PBE gives cubic CsPbBr₃ (space group Pm3̄m) an average volume per atom of 43.4 Å3/atom. Experiment gives CsPbBr3 (Pm-3m) a volume of 40.45 Å³/atom (diffraction).

PBE+D3(BJ) predicts that tin magnesium oxide (Sn₅MgO₆) (space group P4mm) ((001) biaxial strain, ε = -0.8%) has an average volume per atom of 17.2 Å3/atom.

PET-OMat-S+D3(BJ) (machine-learned potential) predicts that lead oxide (PbO) (space group Pmn2₁) has an average volume per atom of 19.0 Å3/atom. In experiments on PbO (P4/nmm), the volume is 19.88 Å³/atom (300 K, diffraction).

r2SCAN gives Bi1 O6 Pb2 Sb1 (space group P4/mmm) (at 4 gigapascals) an average volume per atom of 14.9 Å3/atom.

PET-MAD-S 1.6 (machine-learned potential) gives Al4 C2 Si1 (space group R3m) (remark: doubtful: it relaxed to a cell whose proportions differ from the given one's by over 8%) an average volume per atom of 13.7 Å3/atom.

PBEsol gives hafnium tin oxide (HfSnO₄) (space group Cmmm) (at 7.5 gigapascals) an average volume per atom of 11.9 Å3/atom.

WC predicts that yttrium thallium zinc phosphide (Y₃TlZnP₄) (space group P4̄3m) ((001) biaxial strain, ε = -0.8%) has an average volume per atom of 28.9 Å3/atom.

r2SCAN predicts that hafnium titanium silicide (HfTi₃Si₄) (space group P2₁/m) (P21/m-type order, 40% pairs of dissimilar atoms) has an average volume per atom of 15.3 Å3/atom.

MACE-MPA-0 (machine-learned potential) predicts that In2 Se1 Te1 (space group P4/mmm) (at 1.5 gigapascals) has an average volume per atom of 25.3 Å3/atom.

PBEsol gives fcc Au (at 4 gigapascals) an average volume per atom of 16.6 Å3/atom. When Au (Fm-3m) at ambient pressure is measured, the volume is 16.88 Å³/atom (293 K, diffraction).

PBE gives C2 Hf1 N3 Zr4 (space group Cm) ((001) biaxial strain, ε = -2.4%) an average volume per atom of 12.0 Å3/atom.

GFN1-xTB (tight binding) gives Al3 As2 P1 (space group P3m1) an average volume per atom of 21.5 Å3/atom.

PET-MAD-S 1.6 (machine-learned potential) predicts that hafnium titanium tantalum silicide (HfTi₂TaSi₈) (space group Pm) (at 6 gigapascals) has an average volume per atom of 14.2 Å3/atom.

r2SCAN+rVV10 gives As1 Ga1 P2 Se6 (space group R3) an average volume per atom of 25.4 Å3/atom.

PBE+D3(BJ) predicts that Ge1 S2 (space group P4₂/nmc) has an average volume per atom of 21.9 Å3/atom. When Ge1 S2 (I-42d) is measured, the volume is 22.88 Å³/atom (diffraction).

PBEsol predicts that lithium tantalum oxide (Li₃TaO₄) (space group Pmn2₁) (-0.5% [001] uniaxial strain) has an average volume per atom of 11.1 Å3/atom. Experiment gives unstrained Li3TaO4 (C2/c) a volume of 9.43 Å³/atom (293 K, diffraction).

PBEsol predicts that Cu2CdSnS4 (space group P-3m1) (at 5 GPa) has an average volume per atom of 20.8 Å3/atom.

PBEsol predicts that ScTaO4 (space group Pnc2) (+0.8% uniaxial strain along [001]) has an average volume per atom of 11.6 Å3/atom.

LDA gives Al2 N1 P1 (space group R3m) (-0.75% [0001] uniaxial strain) an average volume per atom of 14.6 Å3/atom.

r2SCAN predicts that Na2Zn2O3 (space group P21/c) (-1.2% biaxial strain in the (100) plane) has an average volume per atom of 12.5 Å3/atom. When unstrained Na2Zn2O3 (P21/c) is measured, the volume is 12.91 Å³/atom (diffraction).

PBEsol gives magnesium zinc oxide (MgZnO₂) (space group Cm) ((001) biaxial strain, ε = -1%) an average volume per atom of 11.8 Å3/atom.

PBE predicts that Ta2O5 (space group Pmm2) (+0.8% uniaxial strain along [010]) has an average volume per atom of 12.8 Å3/atom. Experimentally, unstrained Ta2O5 (Pmmm) has a volume of 12.73 Å³/atom (diffraction).

PET-OMat-S (machine-learned potential) predicts that zinc vanadium oxide (ZnV₂O₆) (space group C2) (+1% [001] uniaxial strain) has an average volume per atom of 14.6 Å3/atom. Experimentally, unstrained ZnV2O6 (C2) has a volume of 11.07 Å³/atom (diffraction).

PBEsol predicts that C3 Ge5 Si8 (space group Cm) ((001) biaxial strain, ε = +2.4%) has an average volume per atom of 16.9 Å3/atom.

SevenNet-0 (machine-learned potential) gives intermetallic CoAl (space group Cm) ((010) biaxial strain, ε = +1%) an average volume per atom of 12.3 Å3/atom.

SevenNet-l3i5 (machine-learned potential) predicts that C49 ZrSi₂ has an average volume per atom of 16.9 Å3/atom. As measured, it has a volume of 16.79 Å³/atom (diffraction).

revPBE predicts that TiTaCu2 (space group Fm-3m) has an average volume per atom of 15.1 Å3/atom.

SevenNet-l3i5 (machine-learned potential) gives hcp Tc an average volume per atom of 14.6 Å3/atom. Measurements on Tc (P63/mmc) find a volume of 14.30 Å³/atom (diffraction).

PBE+U gives strontium indium nickel oxide (Sr₃InNiO₆) (space group R3̄c) an average volume per atom of 14.1 Å3/atom.

PBEsol predicts that TaNbW2As8 (space group Cm) (-1% biaxial strain in the (100) plane) has an average volume per atom of 17.0 Å3/atom.

MACE-MPA-0 (machine-learned potential) predicts that GeSi2O6 (space group C222) (+3% uniaxial strain along [001]) has an average volume per atom of 14.9 Å3/atom.

PBE+D3(BJ) gives Ga2AlAs3 (space group Imm2) (-1.6% biaxial strain in the (001) plane) an average volume per atom of 22.7 Å3/atom.